Calculated properties

Q: What does r²SCAN+rVV10 give for B3ON2F (space group #4)?
A: The shear modulus is 27 GPa and the Young's modulus is 69 GPa.

Task: estimate the r2SCAN meta-GGA result for Li4Zn5Ga2SiAs8 (space group #111).
Answer: shear modulus 45 GPa and Young's modulus 109 GPa

Task: estimate the r2SCAN meta-GGA result for Yb6Nb34C39 (space group I4/m).
Answer: shear modulus 191 GPa and Young's modulus 465 GPa

Task: estimate the r2SCAN meta-GGA result for Rb2K5Li5Ba5Zn6GeF36 (space group #8).
Answer: shear modulus 29 GPa and Young's modulus 76 GPa

Task: estimate the r²SCAN+rVV10 result for Al5As3S3 (space group Pmc21).
Answer: shear modulus 29 GPa and Young's modulus 74 GPa

Q: What does r2SCAN meta-GGA give for ScAl3N4 (space group Pmn21)?
A: The shear modulus is 94 GPa and the Young's modulus is 241 GPa.

Q: What does r2SCAN meta-GGA give for SrCu9Al4 (space group #140)?
A: The shear modulus is 40 GPa and the Young's modulus is 106 GPa.

Task: estimate the r²SCAN+D4 result for Hg3Bi2Sb2 (space group #166).
Answer: shear modulus 11 GPa and Young's modulus 30 GPa

Q: What does r²SCAN+U give for TiV9O25 (space group #2)?
A: The shear modulus is 32 GPa and the Young's modulus is 72 GPa.

Q: What does r2SCAN meta-GGA give for niobium(V) oxide (Nb2O5) (space group #59)?
A: The shear modulus is 56 GPa and the Young's modulus is 150 GPa.
In the lab, Nb2O5 (P2/m) shows a shear modulus of 58.5 GPa (polycrystal, 295 K, sonic resonance). In the lab, Nb2O5 (phase not stated) shows a Young's modulus of 180 GPa (298 K).

Q: What does r²SCAN+rVV10 give for Cu2NiSn3S8 (space group #166)?
A: The shear modulus is 42 GPa and the Young's modulus is 108 GPa.

Task: estimate the r2SCAN meta-GGA result for TiW4C5 (space group #166).
Answer: shear modulus 274 GPa and Young's modulus 661 GPa